TiAg$_2$F$_6$ (space group #162) / PBEsol / V/N 14.3 Å3/atom
Ti3MoWAl (space group I4/mmm) / EAM (force field) (remark: doubtful: it relaxed to a cell whose proportions differ from the given one's by over 8%) / V/N 16.9 Å3/atom
Mo$_3$WNbTa (space group #6) / r2SCAN / V/N 16.3 Å3/atom
Al$_2$Ru (space group #139) / LDA / V/N 13.4 Å3/atom
SnHgS (space group #11) / PBEsol / V/N 26.0 Å3/atom
La$_4$Ba$_2$SO$_7$ (space group #160), (0001) plane strained biaxially by +4.5% / HSE06 / V/N 22.8 Å3/atom
NbZrGe$_2$Sb$_2$ (space group #99), (001) plane strained biaxially by -1% / LDA / V/N 19.1 Å3/atom
MgCu$_2$SiS$_4$ (space group #7) / r2SCAN / V/N 18.7 Å3/atom [measured: MgCu2SiS4 (Pmn21): volume 18.83 Å³/atom (293 K, diffraction)]
GaCa$_3$O (space group #221) / LDA / V/N 20.3 Å3/atom
ZnMgO$_2$ (space group #65) / PET-MAD-S 1.6 (machine-learned potential) / V/N 12.3 Å3/atom
Sc4SnSiO4 (space group Cmmm) / PBEsol / V/N 16.0 Å3/atom
Ga$_2$NiRh$_3$ (space group #65) / optPBE-vdW / V/N 13.6 Å3/atom
SnAgPd$_2$ (space group #225) / r2SCAN+rVV10 / V/N 16.5 Å3/atom
Be$_2$SSe (space group #115) / PBEsol / V/N 15.5 Å3/atom
anticotunnite Li$_2$S / r2SCAN+D3(BJ)-ATM / V/N 14.0 Å3/atom [measured: Li2S (Fm-3m): volume 15.62 Å³/atom (diffraction)]
AgLa$_2$F$_8$ (space group #12) / HSE06 / V/N 17.2 Å3/atom
AuCsF$_6$ (space group #148), (10$\bar{1}$0) plane strained biaxially by -2% / PBEsol / V/N 17.8 Å3/atom
Cd$_2$SSe (space group #160), (0001) plane strained biaxially by -3% / PET-OMat-S (machine-learned potential) / V/N 27.0 Å3/atom
HfOsIrAl (space group F-43m) / r2SCAN / V/N 15.3 Å3/atom
Ag$_2$Au (space group #71) / LDA / V/N 16.3 Å3/atom
YZnAsS (space group R-3m) / r2SCAN+D3(BJ) / V/N 21.6 Å3/atom
Cu5Sn (space group R32) / MACE-MPA-0 (machine-learned potential) / V/N 13.6 Å3/atom
Al$_3$Co$_2$Nb$_3$ (space group #189) / PBEsol / V/N 15.0 Å3/atom
TaTiSi$_3$C$_5$ (space group #156) / HSE06 / V/N 11.6 Å3/atom